DFT results

With r2SCAN+U, we obtain for copper dichromate (CuCr2O7) (P-1, triclinic) (remark: the magnetic order is undecided) a maximum magnetic moment on an individual atom of 0.66 Bohr magnetons, a μ0M of 0.08 T and a lowest energy among non-FM spin configurations, referenced to FM of 0.0 meV per magnetic atom. With r2SCAN+rVV10, we obtain for Na2Ca2Eu (P-3m1) (remark: the magnetic order is undecided) a maximum magnetic moment on an individual atom of 7.35 Bohr magnetons, a μ0M of 0.00 T, a magnitude of the spin polarization at the Fermi level of 0.0 % and a lowest energy among non-FM spin configurations, referenced to FM of 0.0 meV per magnetic atom. With r2SCAN, we obtain for CuRh3Ba2 (R-3m, rhombohedral) (remark: the magnetic order is undecided) a maximum magnetic moment on an individual atom of 0.45 Bohr magnetons, a μ0M of 0.00 T, a magnitude of the spin polarization at the Fermi level of 0.0 % and a lowest energy among non-FM spin configurations, referenced to FM of -1.9 meV per magnetic atom. Experimentally, Ni3Y (R-3m) has an ordered moment of 0.057 μB (for Ni, neutron diffraction) and a saturation moment per atom of 0.03 μB (magnetic measurement). Calculations on PuNi3-type Ni3Y with r2SCAN yield a maximum magnetic moment on an individual atom of 0.38 Bohr magnetons, a μ0M of 0.14 T, a magnitude of the spin polarization at the Fermi level of 36 % and a lowest energy among non-FM spin configurations, referenced to FM of 4 meV per magnetic atom. Calculations on Ni4MgTb (F-43m, cubic) with r2SCAN (remark: 4f moments left out) yield a maximum magnetic moment on an individual atom of 0.20 Bohr magnetons, a μ0M of 0.09 T, a magnitude of the spin polarization at the Fermi level of 40 % and a lowest energy among non-FM spin configurations, referenced to FM of 5 meV per magnetic atom. Calculations on Ba2ThN2 (P-3m1) with r2SCAN+rVV10 (remark: the magnetic order is undecided) yield a maximum magnetic moment on an individual atom of 0.26 Bohr magnetons, a μ0M of 0.01 T, a magnitude of the spin polarization at the Fermi level of 23 % and a lowest energy among non-FM spin configurations, referenced to FM of 1.5 meV per magnetic atom. With r2SCAN, we obtain for VW2B4 (Immm) a maximum magnetic moment on an individual atom of 0.46 Bohr magnetons, a μ0M of 0.00 T, a magnitude of the spin polarization at the Fermi level of 0.0 % and a lowest energy among non-FM spin configurations, referenced to FM of -10 meV per magnetic atom. As measured, GdNi3 (R-3m) has a saturation moment per atom of 1.655 μB (polycrystal, 2 K, SQUID hysteresis loops). With r2SCAN, we obtain for GdNi3 (R-3m) a maximum magnetic moment on an individual atom of 7.14 Bohr magnetons, a μ0M of 1.34 T and a magnitude of the spin polarization at the Fermi level of 37 %.